{"compound": "face-centered cubic Ir", "system": "external pressure of 2.5 GPa", "method": "r2SCAN meta-GGA", "total EPC strength λ": 0.420, "electronic mean free path ℓ at room temperature [nm]": 8.795, "observed": "Ir (Fm-3m) at ambient pressure: electron–phonon coupling constant 0.34 (by McMillan's formula)"}
{"compound": "alpha-NiS", "system": "ε_[1-100] = -0.8%, uniaxial", "method": "GGA-PBEsol", "total EPC strength λ": 0.765, "electronic mean free path ℓ at room temperature [nm]": 3.078}
{"compound": "B2 AgSc", "space_group": "Pm-3m", "system": "external pressure of 10 GPa", "method": "GGA-PBEsol", "total EPC strength λ": 0.385, "electronic mean free path ℓ at room temperature [nm]": 4.918}
{"compound": "TiW7", "space_group": "Im-3m", "method": "GGA-PBEsol", "remark": "doubtful", "total EPC strength λ": 0.191}
{"compound": "AsSc", "space_group": "Fm-3m", "system": "in the ScSb lattice", "method": "GGA-PBEsol", "remark": "doubtful", "total EPC strength λ": 0.175, "electronic mean free path ℓ at room temperature [nm]": 13.90}
{"compound": "rock-salt TiN", "space_group": "Fm-3m", "system": "+1% biaxial strain in the (110) plane", "method": "r2SCAN meta-GGA", "total EPC strength λ": 0.797, "electronic mean free path ℓ at room temperature [nm]": 3.457}
{"compound": "B19 MoPt", "method": "GGA-PBEsol", "total EPC strength λ": 0.508, "electronic mean free path ℓ at room temperature [nm]": 5.444}
{"compound": "NaCl-type LaSe", "method": "GGA-PBEsol", "total EPC strength λ": 0.372, "electronic mean free path ℓ at room temperature [nm]": 6.808, "observed": "electron–phonon coupling constant 0.42 (by McMillan's formula, quoted in Table S2 with specific-heat data)"}